Calculated properties

Q: What does GGA-PBE give for SnIn3Ag3Cu (Pmm2, #25)?
A: The V/N is 21.2 Å^3/atom.

Task: estimate the PET-MAD-S 1.6+D3(BJ) (machine-learned potential) result for ordered InSe0.5S0.5 (R3m, #160).
Answer: V/N 27.7 Å^3/atom

Task: estimate the GGA-PBE result for ordered GaSb0.2P0.6As0.2 (P1, #1).
Answer: V/N 23.0 Å^3/atom

Task: estimate the GGA-PBEsol result for InNa5S4 (P21/m, #11).
Answer: V/N 22.9 Å^3/atom

Task: estimate the GGA-PBEsol result for Al2AsBi (P3m1, #156).
Answer: V/N 27.1 Å^3/atom

Q: What does GGA-PBEsol give for VFeO3 (R3c, #161) (remark: doubtful)?
A: The V/N is 9.7 Å^3/atom.

Task: estimate the GGA-PBEsol result for ordered Al0.375In0.125Ga0.5Sb (P1, #1).
Answer: V/N 29.5 Å^3/atom

Task: estimate the PET-OMat-S (machine-learned potential) result for WMoIrCo2Cu3 (Pm).
Answer: V/N 12.9 Å^3/atom

Task: estimate the PET-OMAD-S (machine-learned potential) result for dihafnium silicide (I4/mcm, #140).
Answer: V/N 18.2 Å^3/atom

Measurements on SiO2 (P41212) find a volume of 14.40 Å³/atom (338 K, diffraction).
Task: estimate the CHGNet 0.3.0+D3(BJ) (machine-learned potential) result for α-cristobalite SiO2 (P41212).
Answer: V/N 13.7 Å^3/atom

Task: estimate the GGA-PBEsol result for HfSnGeSiO8 (Imm2, #44).
Answer: V/N 10.4 Å^3/atom

When In2O3 (R-3c) is measured, the volume is 12.61 Å³/atom (diffraction).
Q: What does PET-MAD-S 1.6 (machine-learned potential) give for corundum-type indium sesquioxide (R-3c, #167)?
A: The V/N is 12.7 Å^3/atom.